DFT results

Ta4WTi (P4/mmm, no. 123) by DFT (r2SCAN) → mean density of states in a window of roughly ±0.2 eV centred on E_F 1.381 states/eV per atom, Drude ħω_p (rms average over x, y and z) 6.628 eV, free-carrier plasma energy in the ab plane 7.165 eV, intraband plasma frequency ω_p (E ∥ c) 5.397 eV, ⟨ρλ⟩ (orientational average) 5.631 10⁻¹⁶ Ω m², (ρλ)_ab 4.745 10⁻¹⁶ Ω m²
YScZr (I4mm, no. 107) by DFT (r2SCAN) → mean density of states in a window of roughly ±0.2 eV centred on E_F 1.583 states/eV per atom, average electron speed at the Fermi level 2.213 10⁵ m/s, Drude ħω_p (rms average over x, y and z) 3.350 eV, free-carrier plasma energy in the ab plane 3.658 eV, intraband plasma frequency ω_p (E ∥ c) 2.627 eV, ⟨ρλ⟩ (orientational average) 11.32 10⁻¹⁶ Ω m²
Ti2V2C3 (I4/mmm, no. 139) by vdW-DF-cx → mean density of states in a window of roughly ±0.2 eV centred on E_F 0.641 states/eV per atom
manganese aluminum boride MAB phase, +2% axial strain in the [100] direction by DFT (PBEsol) → mean density of states in a window of roughly ±0.2 eV centred on E_F 0.545 states/eV per atom, DOS spin polarization near E_F 22.39 %, maximum local spin moment 0.359 μ_B, strain energy E_s 4.038 meV per atom, uniaxial stress (+ tensile, − compressive) 7.316 GPa; vs measured: unstrained Mn2AlB2 (Cmmm): ordered moment = 0.71 μB (for Mn, 1.6 K, neutron powder diffraction)
MnPd2PtO6 (Cmmm, no. 65), +1.5% isotropic strain within the (001) plane by DFT (r2SCAN) → mean density of states in a window of roughly ±0.2 eV centred on E_F 0.341 states/eV per atom, DOS spin polarization near E_F -26.97 %, maximum local spin moment 4.021 μ_B, strain energy E_s 3.230 meV per atom, average in-plane stress (σ_xx + σ_yy)/2 (tensile > 0) 3.126 GPa
Sc6Sn2N (P-3m1, no. 164) by BLYP → mean density of states in a window of roughly ±0.2 eV centred on E_F 1.388 states/eV per atom
TiNbZn2 (P4/mmm) by SCAN → mean density of states in a window of roughly ±0.2 eV centred on E_F 0.604 states/eV per atom, average electron speed at the Fermi level 4.262 10⁵ m/s
Sn2GeSi5 (P3m1), +1.6% biaxial strain in the (0001) plane, other dimensions held by WC (remark: doubtful: the average over energy may be far from the value at the Fermi level itself, and can even change the other way) → mean density of states in a window of roughly ±0.2 eV centred on E_F 0.093 states/eV per atom
BaNiZn (P-6m2, no. 187) by hybrid DFT (HSE06) → mean density of states in a window of roughly ±0.2 eV centred on E_F 0.438 states/eV per atom, average electron speed at the Fermi level 4.709 10⁵ m/s
V2Sn (I4/mmm), +2% biaxial strain in the (100) plane by DFT (PBEsol) → mean density of states in a window of roughly ±0.2 eV centred on E_F 0.646 states/eV per atom, average electron speed at the Fermi level 3.364 10⁵ m/s, strain energy E_s 9.281 meV per atom, average in-plane stress (σ_xx + σ_yy)/2 (tensile > 0) 4.818 GPa
PbWF6 (R-3, no. 148) by BEEF-vdW → mean density of states in a window of roughly ±0.2 eV centred on E_F 1.870 states/eV per atom
Sr2Au3Ge (R-3m, no. 166), -0.75% isotropic strain within the (0001) plane by DFT (PBEsol) → mean density of states in a window of roughly ±0.2 eV centred on E_F 0.418 states/eV per atom, strain energy E_s 1.004 meV per atom, average in-plane stress (σ_xx + σ_yy)/2 (tensile > 0) -1.015 GPa
ordered Ge0.25Si0.75 (R-3, no. 148), +1% axial strain in the [0001] direction by SG4 → mean density of states in a window of roughly ±0.2 eV centred on E_F 0.146 states/eV per atom, strain energy E_s 0.792 meV per atom, uniaxial stress (+ tensile, − compressive) 1.465 GPa
GePb5C2 (P3m1, no. 156) by DFT (PBEsol) → mean density of states in a window of roughly ±0.2 eV centred on E_F 0.320 states/eV per atom
TiMoCu2 (Imm2, no. 44) by DFT (r2SCAN) → mean density of states in a window of roughly ±0.2 eV centred on E_F 1.025 states/eV per atom, average electron speed at the Fermi level 2.005 10⁵ m/s, Drude ħω_p (rms average over x, y and z) 3.508 eV, ⟨ρλ⟩ (orientational average) 11.47 10⁻¹⁶ Ω m²
Au4Si (I-42m) by hybrid DFT (HSE06) → mean density of states in a window of roughly ±0.2 eV centred on E_F 0.085 states/eV per atom
Zr3NiO (Cmcm, no. 63) by r²SCAN+rVV10 → mean density of states in a window of roughly ±0.2 eV centred on E_F 0.653 states/eV per atom
Mo2RhPt (Pmmm, no. 47) by hybrid DFT (HSE06) → mean density of states in a window of roughly ±0.2 eV centred on E_F 0.459 states/eV per atom, average electron speed at the Fermi level 6.541 10⁵ m/s
MgHf4InN2 (P-6m2, no. 187) by r²SCAN+SOC → mean density of states in a window of roughly ±0.2 eV centred on E_F 0.397 states/eV per atom
Ti5W3 (Cmmm, no. 65) by rSCAN → mean density of states in a window of roughly ±0.2 eV centred on E_F 1.149 states/eV per atom
YScCu2Ga2 (P-3m1, no. 164), at p = 3 GPa by HSEsol → mean density of states in a window of roughly ±0.2 eV centred on E_F 0.309 states/eV per atom
TaZn5 (P-62m, no. 189) by N12 → mean density of states in a window of roughly ±0.2 eV centred on E_F 0.574 states/eV per atom
LaIr2 (Fd-3m) by hybrid DFT (HSE06) → mean density of states in a window of roughly ±0.2 eV centred on E_F 0.292 states/eV per atom
Hf2NbSn (P4/mmm) by DFT (r2SCAN) → mean density of states in a window of roughly ±0.2 eV centred on E_F 0.617 states/eV per atom, average electron speed at the Fermi level 4.244 10⁵ m/s
SrCaPt3Zn (R3m, no. 160), at p = 20 GPa by rMS-RPBEl → mean density of states in a window of roughly ±0.2 eV centred on E_F 0.245 states/eV per atom
In5N3Sb2 (R-3m), on the lattice of In5N3As2 by DFT (r2SCAN) → mean density of states in a window of roughly ±0.2 eV centred on E_F 0.240 states/eV per atom
ReB (Pnma, no. 62) by TM → mean density of states in a window of roughly ±0.2 eV centred on E_F 0.512 states/eV per atom
MoRuHg (I4mm, no. 107) by hybrid DFT (HSE06) → mean density of states in a window of roughly ±0.2 eV centred on E_F 0.579 states/eV per atom, average electron speed at the Fermi level 4.911 10⁵ m/s, G_VRH 80.47 GPa, polycrystalline Young's modulus (Hill) 207.0 GPa, elastic constant C11 306.1 GPa, elastic constant C12 77.81 GPa
Ba2Zn3Si (P-6m2) by AM05 → mean density of states in a window of roughly ±0.2 eV centred on E_F 0.575 states/eV per atom
SnGe2 (I41/amd, no. 141) by optPBE-vdW → mean density of states in a window of roughly ±0.2 eV centred on E_F 0.104 states/eV per atom
In2Ga2N3As (Pmm2, no. 25), +2.4% isotropic strain within the (010) plane by hybrid DFT (HSE06) → mean density of states in a window of roughly ±0.2 eV centred on E_F 0.076 states/eV per atom, strain energy E_s 12.94 meV per atom, average in-plane stress (σ_xx + σ_yy)/2 (tensile > 0) 5.391 GPa
TiAu4 (I4/m, no. 87), -1.5% axial strain in the [100] direction by DFT (r2SCAN) → mean density of states in a window of roughly ±0.2 eV centred on E_F 0.637 states/eV per atom, strain energy E_s 1.031 meV per atom, uniaxial stress (+ tensile, − compressive) -1.233 GPa